Simulation summary

1. ZrTi₄WO₁₃ in C2/m, monoclinic: r2SCAN+rVV10 calculated band gap 2.06 eV
2. Sc₂Zr₃S₉ in C2/m, monoclinic: DFT (r2SCAN) calculated band gap 1.26 eV
3. Ta₇V₇MoPoO₄₀ in Cm, monoclinic: r2SCANh calculated band gap 3.31 eV
4. AcWO₄Cl in P2₁/c, monoclinic, start: r²SCAN: GW (G0W0 from r2SCAN) calculated band gap 6.30 eV
5. HgInAlTe₄ in I4̄, tetragonal: hybrid DFT (HSE06) calculated band gap 1.76 eV
6. Cd₂Si₂As₃P in C2, monoclinic: B3LYP calculated band gap 1.62 eV
7. ThSn₂O₆ in C2/m, monoclinic: DFT (r2SCAN) calculated band gap 3.54 eV
8. Ti₅Ni₁₆ in P6̄m2, hexagonal, spin polarization neglected: DFT (r2SCAN) calculated band gap 0.00 eV
9. Cu₂₁W₁₁Se₂S₄₂ in C2, monoclinic: DFT (r2SCAN) calculated band gap 0.00 eV
10. Li₁₄MnN₅ in Cmcm, orthorhombic: hybrid DFT (HSE06) calculated band gap 0.75 eV
11. HgNb₆S₁₄ in P1, triclinic: hybrid DFT (HSE06) calculated band gap 0.24 eV
12. TiTaN₂ in R3̄m, rhombohedral: DFT (r2SCAN) calculated band gap 0.00 eV
13. GaAl3O6 in R3: HSEsol calculated band gap 7.03 eV; vs observed: GaAl3O6 (alloy, R-3c): band gap = 7.88 eV (film, XPS energy-loss onset)
14. ZnO in P31m, trigonal: hybrid DFT (HSE06) calculated band gap 2.41 eV; vs observed: ZnO (phase not stated): band gap = 3.37 eV (direct, bulk, approximate)
15. NiSnF8 in P-1: hybrid DFT (HSE06) calculated band gap 2.76 eV
16. MnF₂ in Pca2₁, orthorhombic: r2SCAN+U calculated band gap 3.97 eV; vs observed: MnF2 (phase not stated): band gap = 9.9 eV (polymorph uncertain)